Benchmark for Ni3In (Pm-3m)

Lattice constant a
- lab: 3.75 Å (powder)
- calculated, r2SCAN meta-GGA: 3.699 Å
- calculated, DFT (PBEsol): 3.683 Å
- calculated, DFT (PBE): 3.744 Å